Computed values

formula & space group & system & functional & remark & result & lab value \\
\hline
orthorhombic germanium selenide & - & two-dimensional (2D) nanosheet, 3L & PBEsol & - & conduction band minimum below the vacuum level 3.7 eV & GeSe (Pnma): electron affinity = 4.27 eV (ionisation energy less the band gap) \\
Hg5Se4Te & I-4m2 & (100) surface, 4.4 Å film & PBEsol & - & mean nearest-neighbour distance 2.602 Å; film thickness (nucleus to nucleus) 3.115 Å; shortest interatomic distance d$_{min}$ 2.575 Å & - \\
hexagonal Cr1 Ge3 La1 & P6$_3$/mmc & - & PBEsol & - & atomic volume 18 Å3/atom & volume = 19.20 Å³/atom (295 K, diffraction) \\
trigonal Mg1 O3 Zn2 & P3m1 & point defect $\mathrm{Sb_{Mg}}$ (site 2 of 2), 1 out of 6 & PBE & - & cell parameter a 3.348 Å; c-axis lattice parameter 15.79 Å; doped-site bond distance d$_{avg}$, averaged over the 4 nearest neighbours 2.178 Å; volume change per atom 3.979 % & - \\
Ga2NAs & P3m1 & neutral N vacancy, 36-atom cell & r2SCAN & doubtful: a label or description may not fit the structure that was computed & near-Fermi-level density of states (DOS, window half-width ≈ 0.4 eV) 0.142 states/eV per atom & - \\
rhombohedral ordered AlP$_{0.5}$As$_{0.25}$Sb$_{0.25}$ & R3m & - & HSE06 & - & calculated E$_g$ 1.0 eV & - \\
monoclinic ordered Sn$_{0.5}$Si$_{0.5}$O$_2$ & P2 & - & optB88-vdW & doubtful: it includes the strain energy of another functional's geometry & E$_f$ -2.0 eV per atom & - \\
rhombohedral Al1 Bi2 Fe1 O6 & R3 & point defect $\mathrm{Ru_{Fe}}$, 1 out of 4 & PBEsol & not the ground state & total spin magnetic moment of the cell 16 μ_B; largest local spin magnetic moment μ$_{spin}$ 3.894 μ_B & - \\
galena (lead sulfide) & Fm-3m & (001) face, 8.9 Å slab & WC & - & conduction band minimum below the vacuum level 3.5 eV & PbS (Fm-3m): electron affinity = 4.6 eV (300 K) \\
rhombohedral Bi4 Se1 Te2 & R-3m & (11-20) face, 11.0 Å slab & PBEsol & - & mean nearest-neighbour distance 2.954 Å; film thickness (nucleus to nucleus) 8.682 Å; shortest interatomic distance d$_{min}$ 2.841 Å & - \\
tetragonal Co1 Fe2 Pd1 & P4/mmm & (110) face, 5.8 Å slab & LDA & - & near-Fermi-level density of states (DOS, window half-width ≈ 0.2 eV) 0.774 states/eV per atom; spin polarization around the Fermi energy -60.63 %; largest local spin magnetic moment μ$_{spin}$ 2.911 μ_B & - \\
ilmenite-type LiTaO3 & R-3 & - & r2SCAN & - & atomic volume 11 Å3/atom & LiTaO3 (R3c): volume = 10.57 Å³/atom (293 K, diffraction) \\